LuRu2Si2 (I4/mmm), at the lattice parameters of LaRu2Si2
functional: PBEsol
density of states within about 0.2 eV of the Fermi energy: 0.528 states/eV per atom
polarization-averaged intraband plasma energy: 4.420 eV
intraband plasma frequency ωp (E ∥ ab): 4.012 eV
ωp ∥ c: 5.140 eV
direction-averaged resistivity scaling figure of merit (ρ0λ): 13.85 10⁻¹⁶ Ω m²
ρ0λ within the basal plane: 16.57 10⁻¹⁶ Ω m²

wurtzite AlSb
functional: GW (G0W0 from PBEsol)
computed VBM–CBM gap: 1.67 eV
experiment: AlSb (F-43m): band gap = 1.6 eV

Ru2Rh (Cmcm)
functional: PET-OMat-S (machine-learned potential)
volume: 13.8 Å^3/atom

Ge4SSeTe2 (Pm), P = 3 GPa
functional: rev-vdW-DF2
remark: doubtful
a-axis lattice constant: 4.352 angstrom
cell length c: 10.82 angstrom
maximum first-shell bond length around tellurium: 2.795 angstrom

InCrV2O8 (C2/m), -3% biaxial strain in the (001) plane
functional: PET-OMat-S (machine-learned potential)
volume: 12.8 Å^3/atom

B2 CoAl
functional: BLYP
density of states within about 0.2 eV of the Fermi energy: 0.404 states/eV per atom
⟨vF⟩: 2.974 10⁵ m/s

Pb2ZrSnSe6 (Cm), applied [100]–[010] shear of +2.25%
functional: LAK
harmonic mean of the directional hole effective masses: 1.132 m_e

In3Al3N4P2 (P3m1), at the lattice parameters of In3Al3N4As2
functional: HSE06
computed VBM–CBM gap: 0.00 eV

HfZrTa2O8 (Pm), [100] axis strained uniaxially by -1.5%
functional: r2SCAN
volume: 11.0 Å^3/atom

2H-GaP, [11-20] axis strained uniaxially by -0.5%
functional: PBEsol
mean lateral strain ε_lat: 0.107 %

Ti2CrN3 (P-3m1), on the lattice of Ti2MoN3
functional: PBEsol
density of states within about 0.2 eV of the Fermi energy: 0.523 states/eV per atom
spin polarisation near the Fermi level: 18.75 %
largest atomic spin magnetic moment: 2.067 μ_B

Cd3SSe2 (R3), ε_biax = +3% in the (0001) plane
functional: PET-OMAD-S (machine-learned potential)
volume: 27.9 Å^3/atom

NbPtSe4 (P2/m), at the lattice parameters of NbPtS4
functional: PBE+D3(BJ)
computed VBM–CBM gap: 0.00 eV

ordered GaSe0.5S0.5, sheet, in-plane εxx = εyy = +1.5%
functional: PET-OMAD-S (machine-learned potential)
frequency of the lowest Γ-point optical mode (negative values denote imaginary frequencies): 55.42 cm⁻¹

Mg2Cd4ZnHgTe8 (Imm2)
functional: PBE
a-axis lattice constant: 9.249 angstrom
b lattice parameter: 9.255 angstrom
cell length c: 13.07 angstrom
crystal density: 5.299 g/cm³
mean nearest-neighbor separation: 2.792 angstrom
shortest Te–neighbor distance in the first coordination shell: 2.719 angstrom

ordered Sn0.25Ge0.625Si0.125 (P3m1), applied [11-20]–[1-100] shear of +3.38%
functional: rev-vdW-DF2
computed VBM–CBM gap: 0.00 eV

FeSbO4 (Cmmm), [010] axis strained uniaxially by +2.4%
functional: rSCAN
largest atomic spin magnetic moment: 4.137 μ_B

SrZn2N2 (P-3m1)
functional: PET-OMAD-S (machine-learned potential)
remark: without LO-TO splitting
highest optical phonon frequency at Γ: 463 cm⁻¹

Zr4Al2SbP (Pm), ε_biax = +1.5% in the (001) plane
functional: PBE
density of states within about 0.2 eV of the Fermi energy: 0.325 states/eV per atom
strain-induced change in total energy: 4.551 meV/atom
mean in-plane stress (negative in compression): 2.524 GPa

Zr5NbN6 (P-3m1)
functional: TPSS
density of states within about 0.4 eV of the Fermi energy: 0.350 states/eV per atom

In2O (Pn-3m), at 2 GPa
functional: PBEsol
volume: 20.8 Å^3/atom

stannite Cu2HgGeS4 (I-42m), ε_biax = +1% in the (001) plane
functional: r2SCAN
a-axis lattice constant: 5.564 angstrom
cell length c: 10.35 angstrom
crystal density: 5.478 g/cm³
mean nearest-neighbor separation: 2.309 angstrom
shortest Ge–neighbor distance in the first coordination shell: 2.255 angstrom
maximum first-shell bond length around germanium: 2.255 angstrom
experiment: unstrained Cu2HgGeS4 (I-42m): a = 5.48, c = 10.532 Å (powder X-ray diffraction); unstrained Cu2HgGeS4 (low-temperature tetragonal, I-42m): density = 5.5339 g/cm³ (calculated from X-ray cell)

CaPbZrTiO6 (Pmm2)
functional: r2SCAN
remark: doubtful: it includes the strain energy of another functional's geometry
ΔEf: -3.06 eV atom⁻¹

MnCo3 (P4/mmm), ε_biax = -1% in the (001) plane
functional: PBEsol
computed VBM–CBM gap: 0.00 eV

CoAg (R-3m), [0001] axis strained uniaxially by +1.5%
functional: MACE-MPA-0 (machine-learned potential)
strain-induced change in total energy: 1.624 meV/atom
applied uniaxial stress (σ > 0 for tension): 2.369 GPa

ordered Ge0.25Sn0.75O2 (P3)
functional: RPBE
computed smallest valence-to-conduction band gap at the same k-point: 1.892 eV

SiC (P-6m2)
functional: PET-OMat-S (machine-learned potential)
relative total energy (R3m phase taken as zero): 1317 meV/atom

BeLa2Sb2Se (P-6m2)
functional: PBE
ΔEf: -0.66 eV atom⁻¹

GeSi3O8 (P3m1)
functional: HSE06@PBE
computed VBM–CBM gap: 6.76 eV

SnGeSi2O8 (Pm)
functional: rigid-ion Morse (force field)
remark: without LO-TO splitting
highest optical phonon frequency at Γ: 969 cm⁻¹

Cd3SeTe2 (Cm), [001] axis strained uniaxially by -0.5%
functional: PBEsol
computed VBM–CBM gap: 0.48 eV

WMoS2Se2 (Pm)
functional: PBE+D3(BJ)
volume: 18.6 Å^3/atom